Simulation summary

Calculations on Pb3SnS2Se2 (Cmmm) with r2SCAN meta-GGA (remark: without LO-TO splitting) yield an ω_max(Γ) of 216 1/cm.
With GGA-PBEsol, we obtain for rhombohedral GaAlPAs (No. 160) (uniaxially strained by -3% along [0001], zero transverse strain) (remark: without LO-TO splitting) an ω_max(Γ) of 449 1/cm.
With MACE-MPA-0 (machine-learned potential), we obtain for tetragonal Ti₂FeIr₂CuGa₂ (No. 115) (remark: without LO-TO splitting) an ω_max(Γ) of 262 1/cm.
With MACE-MPA-0 (machine-learned potential), we obtain for hexagonal Ta₄Nb₃ (No. 191) ((0001) plane strained biaxially by -3.6%, remaining dimensions unchanged) (remark: without LO-TO splitting) an ω_max(Γ) of 401 1/cm.
With GGA-PBEsol, we obtain for monoclinic ZnV₂O₆ (No. 5) (remark: without LO-TO splitting) an ω_max(Γ) of 985 1/cm. When ZnV2O6 (C2/m) is measured, the highest zone-centre phonon is 914 cm⁻¹ (powder, Raman).
With GGA-PBEsol, we obtain for trigonal BGa₃Al₄N₈ (No. 156) (remark: without LO-TO splitting) an ω_max(Γ) of 1127 1/cm.
With r2SCAN meta-GGA, we obtain for inverse perovskite Ce₃InN (remark: doubtful; without LO-TO splitting) an ω_max(Γ) of 319 1/cm.
Calculations on tetragonal PbSnS₂ (No. 123) with r2SCAN meta-GGA (remark: without LO-TO splitting) yield an ω_max(Γ) of 121 1/cm.
Calculations on cubic PdGe (No. 198) (external pressure of 10 GPa) with GGA-PBEsol (remark: without LO-TO splitting) yield an ω_max(Γ) of 214 1/cm.
With PET-OMat-S (machine-learned potential), we obtain for monoclinic Pb₃S₂Se (No. 15) ((001)-plane biaxial strain: -1.6%) (remark: without LO-TO splitting) an ω_max(Γ) of 206 1/cm.
Calculations on trigonal Mn₅Hg₃S₈ (No. 156) with PET-OMat-S (machine-learned potential) (remark: not the ground state; without LO-TO splitting) yield an ω_max(Γ) of 299 1/cm.
Calculations on tetragonal CuMn₂InTe₄ (No. 121) with B3LYP (remark: without LO-TO splitting) yield an ω_max(Γ) of 180 1/cm.
With PET-OMAD-S (machine-learned potential), we obtain for beta-WP₂ ((001)-plane biaxial strain: +1%) (remark: without LO-TO splitting) an ω_max(Γ) of 514 1/cm. Measurements on unstrained WP2 (Cmc21) find a highest zone-centre phonon of 550 cm⁻¹ (single crystal, Raman scattering).
Calculations on hexagonal Ba₂Zn₂SiIn (No. 187) with r2SCAN meta-GGA (remark: without LO-TO splitting) yield an ω_max(Γ) of 229 1/cm.
Calculations on tetragonal BeSiP₂ (No. 122) with r2SCAN meta-GGA (remark: without LO-TO splitting) yield an ω_max(Γ) of 593 1/cm.
Calculations on rhombohedral InGa₂AlAs₄ (No. 160) with r2SCAN meta-GGA (remark: without LO-TO splitting) yield an ω_max(Γ) of 368 1/cm.
With GGA-PBEsol, we obtain for tetragonal CaMgZn₂In (No. 119) (using the CaMgZn₂Al cell parameters) (remark: without LO-TO splitting) an ω_max(Γ) of 264 1/cm.
Calculations on rhombohedral CdIrF₆ (No. 148) with HSE06 hybrid DFT (remark: without LO-TO splitting) yield an ω_max(Γ) of 651 1/cm.
Calculations on trigonal Pb₂GeSn (No. 156) ((0001) plane strained biaxially by -2.4%, remaining dimensions unchanged) with GGA-PBEsol (remark: without LO-TO splitting) yield an ω_max(Γ) of 188 1/cm.
With MEAM (force field), we obtain for B2 CoAl (No. 221) (shear strain of +3% between the [001] and [110] directions) (remark: without LO-TO splitting) an ω_max(Γ) of 330 1/cm.
With r²SCAN+D3(BJ), we obtain for monoclinic BiSeBr (No. 11) (shear strain of +1.12% between the [010] and [100] directions) (remark: without LO-TO splitting) an ω_max(Γ) of 183 1/cm. Measurements on BiSeBr (Pnma) find a highest zone-centre phonon of 180 cm⁻¹ (film, Raman).
Calculations on L21 MnFe₂Si (shear strain of +1.2% between the [110] and [001] directions) with r2SCAN meta-GGA (remark: without LO-TO splitting) yield an ω_max(Γ) of 358 1/cm.
With Stillinger-Weber (force field), we obtain for rhombohedral HgZn₃Se₂Te₂ (No. 160) (+1% [11̄00] uniaxial strain) (remark: without LO-TO splitting) an ω_max(Γ) of 310 1/cm.
With MACE-MPA-0 (machine-learned potential), we obtain for hexagonal AgGeSb (No. 186) (using the NaGeSb cell parameters) (remark: without LO-TO splitting) an ω_max(Γ) of 144 1/cm.